DFT results

At the MACE-MPA-0 (machine-learned potential) level, La2PtTiS6 in No. 225 shows a volume of 22 Å³/atom.

At the MACE-MPA-0+D3(BJ) (machine-learned potential) level, Ta2O5 in I4/mmm shows a volume of 19 Å³/atom. Experiment gives Ta2O5 (Pmmm) a volume of 12.73 Å³/atom (diffraction).

According to PET-MAD-S 1.6 (machine-learned potential), ZrTaWC3 in No. 164 has a volume of 11 Å³/atom.

According to DFT (PBEsol), VSi in No. 38 (-0.5% uniaxial strain along [001]) has a volume of 13 Å³/atom.

According to DFT-LDA, Zn2STe in P3m1 has a volume of 23 Å³/atom.

According to PET-OMAD-S (machine-learned potential), VTi2NbSi8 in No. 38 has a volume of 14 Å³/atom.

At the PET-OMat-S (machine-learned potential) level, Li7Pb2 in Cmmm shows a volume of 19 Å³/atom. In the lab, Li7Pb2 (P-3m1) shows a volume of 18.66 Å³/atom (diffraction).

At the MACE-MPA-0 (machine-learned potential) level, MnCo3 in No. 123 (+1% biaxial strain in the (001) plane) shows a volume of 12 Å³/atom.

According to MACE-MPA-0 (machine-learned potential), ordered Ge0.5Si0.5O2 in No. 216 (at 1.5 GPa) has a volume of 19 Å³/atom.

According to SCAN, half-Heusler MgAuSn has a volume of 22 Å³/atom. As measured, it has a volume of 21.95 Å³/atom (diffraction).

According to MACE-MPA-0 (machine-learned potential), ordered LiTa0.5Nb0.5O3 in No. 148 (-1.2% biaxial strain in the (0001) plane) has a volume of 11 Å³/atom.

According to DFT (PBE), HfGeSiTe6 in No. 3 has a volume of 49 Å³/atom.